DFT results

r2SCAN predicts that hafnium-site tin (SnHf) in ordered Hf$_{0.5}$Zr$_{1.5}$N (space group Cmmm) (1 in 4) has a unit-cell edge length a of 7.697 Å, a lattice parameter b of 7.604 Å, a unit-cell parameter c of 6.602 Å, an avg. dopant–NN distance (3 neighbors) of 2.528 Å and a ΔV/V (per-atom volumes) of 0.954 %.

PBEsol gives orthorhombic InS a unit-cell edge length a of 4.373 Å, a lattice parameter b of 10.68 Å and a unit-cell parameter c of 3.951 Å. As measured, it has a = 4.451, b = 10.65, c = 3.946 Å (orthorhombic, single crystal, 275 K, single-crystal X-ray diffraction, on the paper's own axes).

HSE06 gives Na$_{2}$ZnTiSSe$_{3}$ (space group Cm) a unit-cell edge length a of 7.528 Å, a lattice parameter b of 7.983 Å, a unit-cell parameter c of 6.791 Å, a crystallographic density D$_{x}$ of 3.632 g cm⁻³, a mean NN distance of 2.496 Å and an average distance from Ti to its 4 nearest neighbors of 2.353 Å.

r2SCAN gives GaAg$_{3}$ (space group Pm$\bar{3}$m) a unit-cell edge length a of 4.078 Å, a crystallographic density D$_{x}$ of 9.628 g cm⁻³, a mean NN distance of 2.884 Å and an average distance from Ga to its 12 nearest neighbors of 2.884 Å.

r2SCAN predicts that tantalum-site hafnium (HfTa) (site 1 of 2) in ordered Ta$_{2}$W$_{2.5}$Mo$_{0.5}$ (space group P4/mmm) (1 in 16) has a unit-cell edge length a of 3.214 Å, a unit-cell parameter c of 16.10 Å, an avg. dopant–NN distance (8 neighbors) of 2.821 Å and a ΔV/V (per-atom volumes) of 0.386 %.

r2SCAN predicts that Sb substituting for Se (next to 3 Cu and 1 Ge) in orthorhombic Cu2GeSe3 (space group Imm2) (1 in 15) has a unit-cell edge length a of 3.985 Å, a lattice parameter b of 11.82 Å, a unit-cell parameter c of 5.576 Å, an avg. dopant–NN distance (4 neighbors) of 2.519 Å and a ΔV/V (per-atom volumes) of 1.479 %.

r2SCAN predicts that Zn substituting for Li in Li2CrF6 (space group P42/mnm) (1 in 8) has a unit-cell edge length a of 4.580 Å, a unit-cell parameter c of 8.884 Å, an avg. dopant–NN distance (6 neighbors) of 2.017 Å and a ΔV/V (per-atom volumes) of 1.655 %.

r2SCAN gives zinc-site copper (CuZn) in Nb$_{6}$WZn (space group I4/mmm) (1 in 4) a unit-cell edge length a of 4.617 Å, a unit-cell parameter c of 12.97 Å, an avg. dopant–NN distance (8 neighbors) of 2.794 Å and a ΔV/V (per-atom volumes) of -0.345 %.

PBEsol predicts that ordered Li$_{2}$S$_{0.5}$Se$_{0.5}$ (space group P4/mmm) has a unit-cell edge length a of 4.123 Å, a unit-cell parameter c of 5.846 Å, a crystallographic density D$_{x}$ of 2.320 g cm⁻³, a mean NN distance of 2.508 Å and a minimum nearest-neighbour distance of 2.498 Å.

r2SCAN gives Pd$_{5}$Se$_{4}$ (space group P2$_{1}$/c) a unit-cell edge length a of 6.672 Å, a lattice parameter b of 4.643 Å and a unit-cell parameter c of 11.19 Å.

r2SCAN gives Tl$_{2}$HSBr (space group P2$_{1}$/m) a unit-cell edge length a of 6.607 Å, a lattice parameter b of 4.662 Å, a unit-cell parameter c of 9.396 Å, a crystallographic density D$_{x}$ of 6.376 g cm⁻³, a mean NN distance of 2.395 Å and a conventional unit-cell parameter β of 110.1 °.

r2SCAN predicts that Ga substituting for As in Pd4Cu3As (space group I4/mmm) (1 in 4) has a unit-cell edge length a of 4.358 Å, a unit-cell parameter c of 11.46 Å, an avg. dopant–NN distance (14 neighbors) of 2.781 Å and a ΔV/V (per-atom volumes) of -0.503 %.

r2SCAN gives silver-site indium (InAg) (7-fold site) in LaAg$_{8}$Te$_{6}$ (space group R$\bar{3}$) (1 in 16) a unit-cell edge length a of 7.897 Å, a unit-cell parameter c of 23.09 Å, an avg. dopant–NN distance (7 neighbors) of 3.240 Å and a ΔV/V (per-atom volumes) of 1.288 %.

HSE06 predicts that Te substituting for V in LuVO4 (space group C2/c) (1 in 4) has a unit-cell edge length a of 5.054 Å, a unit-cell parameter c of 11.03 Å, an avg. dopant–NN distance (4 neighbors) of 1.909 Å and a ΔV/V (per-atom volumes) of 3.110 %.

rVV10 gives sulfur-site phosphorus (PS) (1-fold site) in Bi$_{2}$OS$_{2}$ (space group P4/nmm) (12.5% P) a unit-cell edge length a of 3.996 Å, a unit-cell parameter c of 14.31 Å, an average distance from the dopant site to its nearest neighbor of 2.621 Å and a ΔV/V (per-atom volumes) of 0.388 %.

HSE06+D3 gives ordered HfS$_{0.5}$Se$_{1.5}$ (space group P2/m) a unit-cell edge length a of 6.296 Å, a lattice parameter b of 3.706 Å, a unit-cell parameter c of 12.83 Å, a crystallographic density D$_{x}$ of 6.946 g cm⁻³, a mean NN distance of 2.604 Å and a conventional unit-cell parameter β of 90.16 °.

r2SCAN gives AuCa<sub>2</sub>N (space group Cmcm) a unit-cell edge length a of 3.527 Å, a lattice parameter b of 18.19 Å and a unit-cell parameter c of 4.930 Å. When it is measured, a = 3.581, b = 18.064, c = 4.919 Å (diffraction, on the paper's own axes).

r2SCAN gives manganese-site chromium (CrMn) in SrMn$_{2}$F$_{6}$ (space group C2/m) (1 in 8) (remark: not the ground state) a unit-cell edge length a of 10.77 Å, a lattice parameter b of 4.106 Å, a unit-cell parameter c of 7.457 Å, an avg. dopant–NN distance (6 neighbors) of 2.114 Å and a ΔV/V (per-atom volumes) of 0.084 %.

r2SCAN predicts that 4H-SiC has a unit-cell edge length a of 3.078 Å and a unit-cell parameter c of 10.08 Å. Measurements on SiC (P63mc) find a = 3.081, c = 10.085 Å (4H).

r2SCAN predicts that Ti2Ir2Co2ZnAl (space group P-4m2) has a unit-cell edge length a of 4.226 Å and a unit-cell parameter c of 5.979 Å.

r2SCAN predicts that Mg2Hg4Se3Te3 (space group P1) has a unit-cell edge length a of 4.498 Å, a lattice parameter b of 8.954 Å and a unit-cell parameter c of 9.890 Å.

PBEsol gives nitrogen-site oxygen (ON) in NiCN$_{2}$ (space group Cmcm) (1 in 16) a unit-cell edge length a of 3.072 Å, a lattice parameter b of 5.285 Å, a unit-cell parameter c of 9.226 Å, an average distance from the dopant site to its nearest neighbor of 1.215 Å and a ΔV/V (per-atom volumes) of 0.861 %.

r2SCAN gives titanium-site zirconium (ZrTi) (site 3 of 4) in HfTi$_{4}$C$_{2}$N$_{3}$ (space group R3m) (1 in 16) a unit-cell edge length a of 3.085 Å, a unit-cell parameter c of 37.68 Å, an avg. dopant–NN distance (6 neighbors) of 2.227 Å and a ΔV/V (per-atom volumes) of 1.481 %.

r2SCAN gives barium-site strontium (SrBa) in Ba$_{2}$LaNbO$_{6}$ (space group C2/m) (1 in 6) a unit-cell edge length a of 10.47 Å, a lattice parameter b of 6.081 Å, a unit-cell parameter c of 6.138 Å, an avg. dopant–NN distance (5 neighbors) of 2.604 Å and a ΔV/V (per-atom volumes) of -1.030 %.

r2SCAN gives TiNb$_{4}$ (space group I4/m) a unit-cell edge length a of 7.346 Å, a unit-cell parameter c of 3.302 Å, a crystallographic density D$_{x}$ of 7.817 g cm⁻³, a mean NN distance of 2.811 Å and an average distance from Ti to its 14 nearest neighbors of 3.044 Å.

r2SCAN predicts that indium-site silicon (SiIn) in chalcopyrite CuInTe$_{2}$ (1 in 8) has a unit-cell edge length a of 6.227 Å, a unit-cell parameter c of 12.40 Å, an avg. dopant–NN distance (4 neighbors) of 2.721 Å and a ΔV/V (per-atom volumes) of -0.913 %.

PBEsol gives ruthenium-site gold (AuRu) (site 4 of 4) in Ru$_{4}$Co$_{9}$Cu (space group P3m1) (6.25% Au) a unit-cell edge length a of 2.570 Å, a unit-cell parameter c of 28.12 Å, an avg. dopant–NN distance (12 neighbors) of 2.586 Å and a ΔV/V (per-atom volumes) of 0.871 %.

r2SCAN predicts that SrCa$_{2}$Te$_{3}$ (space group P$\bar{3}$m1) has a unit-cell edge length a of 4.588 Å and a unit-cell parameter c of 11.24 Å.

r2SCAN predicts that LaRuSi$_{2}$ (space group P2$_{1}$/m) has a unit-cell edge length a of 4.549 Å, a lattice parameter b of 4.109 Å and a unit-cell parameter c of 8.386 Å.

r2SCAN predicts that HfMoN$_{2}$ (space group P312) has a unit-cell edge length a of 5.116 Å and a unit-cell parameter c of 5.775 Å.

r2SCAN gives indium-site cadmium (CdIn) in NaAgIn$_{2}$Te$_{4}$ (space group I$\bar{4}$2m) (1 in 8) a unit-cell edge length a of 6.407 Å, a unit-cell parameter c of 14.00 Å, an avg. dopant–NN distance (4 neighbors) of 2.834 Å and a ΔV/V (per-atom volumes) of -0.194 %.

r2SCAN gives Sr$_{2}$AuIn$_{3}$ (space group Cm) a unit-cell edge length a of 11.61 Å, a lattice parameter b of 4.901 Å and a unit-cell parameter c of 7.962 Å.